DFT results

| formula | symmetry | system | theory | remark | result | lab value |
|---|---|---|---|---|---|---|
| monoclinic Li$_{4}$CuCoO$_{4}$ (lithium copper cobalt oxide) | P2/m, monoclinic | under biaxial strain of -1% in the (001) plane | PBE | - | maximum first-shell Co–neighbour separation r$_{max}$ 1.889 angstrom; strain along the (001) plane normal 0.737 % | - |
| sphalerite (zinc monosulfide) | - | - | HSE06@PBE | - | calculated bandgap energy 3.15 eV | band gap = 3.7 eV (sphalerite, 0 K) |
| rhombohedral HgZnSeTe | R3m, rhombohedral | in the unit cell of CdZnSeTe | PBEsol | without LO-TO splitting | highest Γ-point phonon frequency 209 cm^-1 | - |
| alpha-ditin pyrophosphate | - | under biaxial strain of +3% in the (001) plane | PET-OMat-S (machine-learned potential) | - | volume 17.4 Å^3/atom | unstrained Sn2P2O7 (P-1): volume = 15.19 Å³/atom (293 K, diffraction) |
| rhombohedral GeSi$_{3}$C | R3m, rhombohedral | under biaxial strain of +3.6% in the (0001) plane | MACE-MPA-0 (machine-learned potential) | - | volume 17.6 Å^3/atom | - |
| cubic aluminium arsenide | - | - | PBE | - | hole conductivity effective mass (directional harmonic mean) 0.225 m0 | - |
| BaCaHf2O6 | I4mm | - | mBJ | doubtful | hole conductivity effective mass (directional harmonic mean) 1.711 m0 | - |
| cubic barium metastannate | Pm-3m, cubic | - | PBEsol | - | volume 14.0 Å^3/atom | volume = 13.87 Å³/atom (diffraction) |
| tetragonal Pb$_{2}$SnNb$_{3}$O$_{9}$ (lead tin niobium oxide) | P4/mmm, tetragonal | - | PBEsol | - | mass density 8.061 g/cm³; average nearest-neighbor distance 2.180 angstrom; a-axis lattice constant 4.034 angstrom; lattice parameter c 12.10 angstrom; average distance from the Nb site to its 6 nearest neighbors 2.017 angstrom | - |
| WMoO6 | P21 | - | r2SCAN | - | hole conductivity effective mass (directional harmonic mean) 1.653 m0 | - |
| orthorhombic SnPbHf$_{2}$O$_{6}$ (tin lead hafnium oxide) | Amm2, orthorhombic | under biaxial strain of +1% in the (010) plane | LDA | - | volume 13.9 Å^3/atom | - |
| tetragonal bismuth oxyselenide | I4/mmm, tetragonal | - | PBEsol | - | volume 18.3 Å^3/atom | volume = 18.49 Å³/atom (diffraction) |
| tetragonal Fe-Co-Pt compound FeCoPt | I4mm, tetragonal | in the unit cell of FeCoNi | PBEsol | - | c-axis unscreened plasma energy 5.827 eV; direction-averaged ρλ 4.451 10⁻¹⁶ Ω m²; ρ$_{0λ}$ within the basal plane 3.946 10⁻¹⁶ Ω m²; c-axis resistivity scaling figure of merit (ρ$_{0λ}$) 5.982 10⁻¹⁶ Ω m² | - |
| tetragonal Ta$_{2}$VC$_{3}$ (tantalum vanadium carbide) | I4/mmm, tetragonal | - | PBE | - | formation energy per atom -0.57 eV/atom | - |
| TiSO5 | Pnma | - | PET-OMAD-S (machine-learned potential) | - | volume 13.7 Å^3/atom | volume = 12.95 Å³/atom (298 K, diffraction) |
| wurtzite mercury(II) telluride | P6$_{3}$mc, hexagonal | - | PBEsol | doubtful | C$_{44}$ 10.88 GPa; Poisson's ratio (Hill) 0.365; aggregate compressional wave velocity V$_{P}$ 2.754 km s⁻¹; transverse sound velocity v$_{t}$ of the polycrystalline aggregate 1.271 km s⁻¹; θ$_{D}$ from the mean sound velocity 130.5 K | HgTe (F-43m): Poisson's ratio = 0.344 (isotropic average of measured elastic constants), longitudinal speed of sound = 2.76 km/s (298 K), Debye temperature = 138 K |
| tetragonal La$_{3}$Ti$_{2}$N$_{3}$O$_{4}$ | I-4m2, tetragonal | under biaxial strain of -3% in the (001) plane | PBE0 | - | calculated bandgap energy 3.21 eV | - |
| tetragonal YScN$_{2}$ (yttrium scandium nitride) | P4/mmm, tetragonal | -3% uniaxial strain parallel to [100] | PET-OMat-S (machine-learned potential) | - | frequency of the lowest Γ-point optical mode (negative values denote imaginary frequencies) -161.8 cm^-1 | - |
| trigonal SnCSi$_{2}$O$_{8}$ | P3m1, trigonal | - | PBEsol | - | a-axis lattice constant 5.279 angstrom; lattice parameter c 8.689 angstrom; mass density 2.493 g/cm³; average nearest-neighbor distance 1.533 angstrom | - |
| CdI2-type cobaltous bromide | - | - | r2SCAN+rVV10 | doubtful | hole conductivity effective mass (directional harmonic mean) 0.818 m0 | - |
| orthorhombic PtIrGe$_{2}$ (platinum iridium germanide) | Pmc2$_{1}$, orthorhombic | - | PBEsol | - | volume 15.7 Å^3/atom | - |
| trigonal Fe-Pd compound Fe$_{5}$Pd | P-3m1, trigonal | - | MACE-MPA-0 (machine-learned potential) | not the ground state; without LO-TO splitting | highest Γ-point phonon frequency 185 cm^-1 | - |
| hexagonal MoNbN$_{2}$ (molybdenum niobium nitride) | P-6m2, hexagonal | -1.6% uniaxial strain parallel to [0001] | PET-OMat-S (machine-learned potential) | - | volume 10.4 Å^3/atom | - |
| orthorhombic TiTaGeSi$_{3}$ | C222, orthorhombic | - | r2SCAN+rVV10 | doubtful: it includes the strain energy of another functional's geometry | formation energy per atom -0.44 eV/atom | - |
| In2Ga6Se5S3 | P3m1 | -0.75% biaxial strain in the (0001) plane | HSE06@PBE | - | calculated bandgap energy 1.60 eV | - |
| w-boron nitride | P6$_{3}$mc, hexagonal | under biaxial strain of -0.75% in the (0001) plane | PBE | - | frequency of the lowest Γ-point optical mode (negative values denote imaginary frequencies) 473.3 cm^-1 | - |
| NbW3S7Se | Pm | -1.5% uniaxial strain along [010] | GFN1-xTB (tight binding) | - | N(E) within ~0.4 eV of E$_{F}$ 0.324 states/eV per atom; E$_{strained}$ − E$_{unstrained}$ 1.943 meV atom⁻¹; σ$_{uniaxial}$ (tensile > 0) -2.639 GPa | - |
| rhombohedral Zn$_{5}$Ge (zinc germanide) | R32, rhombohedral | in the unit cell of Zn$_{5}$Sb | PBE | - | N(E) within ~0.2 eV of E$_{F}$ 0.295 states/eV per atom | - |
| monoclinic CoNiGeSi | P2$_{1}$/m, monoclinic | under biaxial strain of +1% in the (010) plane | MACE-MPA-0 (machine-learned potential) | - | volume 12.7 Å^3/atom | - |
| rosiaite-type calcium metaantimonate | - | +0.75% uniaxial strain parallel to [1-100] | PBEsol | - | a-axis lattice constant 5.296 angstrom; lattice parameter c 5.014 angstrom; mass density 5.204 g/cm³; average nearest-neighbor distance 2.047 angstrom; minimum distance from Ca to its nearest neighbors 2.393 angstrom; maximum first-shell Ca–neighbour separation r$_{max}$ 2.400 angstrom | unstrained CaSb2O6 (P-31m): a = 5.22, c = 5.01 Å |
| monoclinic Si$_{3}$Ge$_{3}$N$_{8}$ | Cc, monoclinic | under +1.8% shear between [001] and [010] | SevenNet-l3i5 (machine-learned potential) | - | E$_{strained}$ − E$_{unstrained}$ 1.171 meV atom⁻¹; stress in shear 1.782 GPa | - |
| TaWTi2Si4 | Pmm2 | +2% biaxial strain in the (100) plane, other dimensions held | PBE | - | N(E) within ~0.2 eV of E$_{F}$ 0.494 states/eV per atom | - |